First-principles data

(11-20) CrIr surface (space group P-6m2), 12.0 Å thick / DFT (LDA) / near-Fermi-level density of states (DOS, window half-width ≈ 0.2 eV) 1.062 states/eV per atom
V₃B₂ (space group P4/mbm), vanadium-site In (In(V)) (6-fold site), site fraction 1/18 / DFT-r2SCAN / near-Fermi-level density of states (DOS, window half-width ≈ 0.4 eV) 0.415 states/eV per atom
Pd2Ge (space group P31m) / DFT-PBEsol / near-Fermi-level density of states (DOS, window half-width ≈ 0.4 eV) 0.257 states/eV per atom
In₄Se₃S (space group P3m1) / SevenNet-l3i5+D3(BJ) (machine-learned potential) / G_Hill 12.51 GPa / Young's modulus (Voigt–Reuss–Hill average) 33.03 GPa / elastic tensor component C11 64.76 GPa / elastic tensor component C12 33.06 GPa / elastic tensor component C13 13.36 GPa / elastic tensor component C33 40.95 GPa
SrRuIr₂Ga₄ (space group R-3m), Ru-site Co (Co(Ru)), site fraction 1/4 / DFT-HSE06 / near-Fermi-level density of states (DOS, window half-width ≈ 0.4 eV) 0.250 states/eV per atom
(100) Na₃AuO₂ surface (space group P4₂/mnm), 14.5 Å thick / DFT-PBEsol / electron affinity 2.01 eV
Rh₄Co₄Hg₄AlGa₃ (space group P-43m) / MACE-MPA-0 (machine-learned potential) / polycrystalline shear wave velocity 1.570 km s⁻¹ / Debye temperature from elastic constants 214.8 K
TaIrRhZn (space group I-4m2), neutral Ta on the Zn site (Ta(Zn)), cell size N_atoms = 32 / DFT-r2SCAN / near-Fermi-level density of states (DOS, window half-width ≈ 0.4 eV) 0.367 states/eV per atom
In₈P₇Sb (space group R3m), neutral vacant In site (Va(In)) (site 7 of 8), cell size N_atoms = 48 / r2SCANh / calculated energy gap between occupied and unoccupied states 0.000 eV
1T-titanium(IV) telluride, Ti-site In (In(Ti)), site fraction 1/9 / vdW-DF-cx / near-Fermi-level density of states (DOS, window half-width ≈ 0.4 eV) 0.520 states/eV per atom
γ-cupric molybdate, O-site F (F(O)) (site 6 of 12), site fraction 1/24 / SOGGA (remark: doubtful: it includes the strain energy of another functional's geometry) / substitution energy E_sub -1.08 eV
Ca₅Bi₃O₁₂ (space group P-62m), neutral Ca on the Bi site (Ca(Bi)), relative to the pure elements, supercell of 40 atoms / DFT-HSE06 (remark: doubtful: it includes the strain energy of another functional's geometry) / E_form -1.97 eV
hexagonal chromium heminitride / DFT-PBEsol / near-Fermi-level density of states (DOS, window half-width ≈ 0.4 eV) 1.045 states/eV per atom
(001) Pd₈AuIn₂ surface (space group C2/m), 6.0 Å thick / DFT-HSE06 / work function Φ 4.41 eV
Y₂Pd₆B (space group P4/mmm), neutral vacant B site (Va(B)), relative to the pure elements, supercell of 36 atoms / DFT-PBEsol / E_form -0.84 eV
TaFeAs (space group Pnma), Ta-site Mo (Mo(Ta)), site fraction 1/8 / PET-OMat-S (machine-learned potential) / substitution energy E_sub 0.71 eV
B12SbP (space group R3m) / MACE-MPA-0 (machine-learned potential) / G_Hill 107.7 GPa / Young's modulus (Voigt–Reuss–Hill average) 270.7 GPa / max. Γ phonon freq. (computed cell) 854.6 cm-1 / mixing enthalpy with respect to R-3m B₆Sb and R-3m B₆P 3.837 meV per atom / νH 0.257 / speed of sound (longitudinal, polycrystalline) 9.813 km s⁻¹
PtAgO₂ (space group C2/m), Pt-site Ir (Ir(Pt)), site fraction 1/6 / PBEsol+SOC (remark: doubtful: the moment doesn't fit the electron count, so bands are partly filled on this k-mesh) / total magnetic moment per cell 0.501 μB / maximum local spin moment 0.201 μB / largest single-atom μ_orb (magnitude) 0.112 μB
CaYPt2, (110) film, about 10 Å thick (on the ordered crystal's own axes), with Cd for the outermost Ca / DFT-HSE06 / work function Φ 3.60 eV
MgGa12 (space group Im-3), neutral B interstitial, 52-atom cell, Mg-rich / vdW-DF3-opt2 (remark: doubtful: it includes the strain energy of another functional's geometry) / E_form 1.94 eV
chalcopyrite silver thioaluminate, Ag-site Bi (Bi(Ag)), site fraction 1/8 / DFT-r2SCAN / substitution energy E_sub 2.34 eV
(11-20) CdZnSe₂ surface (space group R3m), 4.1 Å thick / MACE-MPA-0 (machine-learned potential) / specific surface energy 0.20 J/m^2
Ni₃AuO (space group Pm-3m), Au-site Fe (Fe(Au)), site fraction 1/7 / r2SCAN+rVV10 / substitution energy E_sub 0.27 eV
(110) ZrAg₂In surface (space group P4mm), 6.8 Å thick / DFT-r2SCAN / mean nearest-neighbor separation 2.840 angstrom / film thickness measured between the outermost atomic centers 5.094 angstrom / shortest interatomic distance 2.761 angstrom
KHClI (space group Pm), neutral vacant H site (Va(H)), cell size N_atoms = 32 / DFT-HSE06 / average outward movement of the atoms coordinating the defect site -0.461 angstrom / maximum host-atom displacement 0.540 angstrom
silver(I) sulfite (space group P2₁/c) / DFT-r2SCAN / volume 14.6 A^3/atom; vs experimental value: volume 14.69 Å³/atom (diffraction)
(110) γ-BeCu surface, 20.7 Å thick / DFT (LDA) / near-Fermi-level density of states (DOS, window half-width ≈ 0.2 eV) 0.259 states/eV per atom
(100) BaCa surface (space group P4/nmm), 14.0 Å thick / DFT-r2SCAN / near-Fermi-level density of states (DOS, window half-width ≈ 0.2 eV) 1.270 states/eV per atom
AuBi (space group Fddd) / DFT-r2SCAN / enthalpy of formation 0.02 eV per atom
YZnSn2, (100) film, about 9 Å thick, with Ge for the outermost Sn / DFT-r2SCAN / near-Fermi-level density of states (DOS, window half-width ≈ 0.2 eV) 0.426 states/eV per atom
NaBH₃ (space group P-1), Na-site Li (Li(Na)), site fraction 1/12 / DFT-r2SCAN / substitution energy E_sub 0.10 eV
MgBeZn₂Te₄ (space group Pm) / DFT-r2SCAN / G_Hill 23.91 GPa / Young's modulus (Voigt–Reuss–Hill average) 61.56 GPa / max. Γ phonon freq. (computed cell) 434.8 cm-1 / mixing enthalpy with respect to Pmn21 BeZnTe₂ and Pmn21 MgZnTe₂ 17.64 meV per atom / νH 0.287 / speed of sound (longitudinal, polycrystalline) 4.009 km s⁻¹